DFT results

Task: estimate the r2SCAN+U result for Ni17O4(AsO6)2(AsO4)4 (P2/m, no. 10).
Answer: maximum on-site magnetic moment 1.69 μB, μ_0M 0.00 T and energy of the lowest non-ferromagnetic order relative to the ferromagnetic state -47 meV per magnetic atom

Task: estimate the r2SCAN result for La3Ga3Cr2O12 (Ia-3d, no. 230).
Answer: maximum on-site magnetic moment 2.45 μB, μ_0M 0.00 T and energy of the lowest non-ferromagnetic order relative to the ferromagnetic state -1 meV per magnetic atom

Task: estimate the r2SCAN+U result for NdCrO4 (I41/amd) (remark: 4f moments left out).
Answer: maximum on-site magnetic moment 0.75 μB, μ_0M 0.00 T and energy of the lowest non-ferromagnetic order relative to the ferromagnetic state -10 meV per magnetic atom
As measured, NdCrO4 (I41/amd) has an ordered moment of 0.66 μB (for Cr, 2 K, powder neutron diffraction).

Q: What does r2SCAN+U give for MgNiPt2O6 (R3, no. 146) (remark: the magnetic order is undecided)?
A: The maximum on-site magnetic moment is 1.66 μB, the μ_0M is 0.22 T and the energy of the lowest non-ferromagnetic order relative to the ferromagnetic state is 0.0 meV per magnetic atom.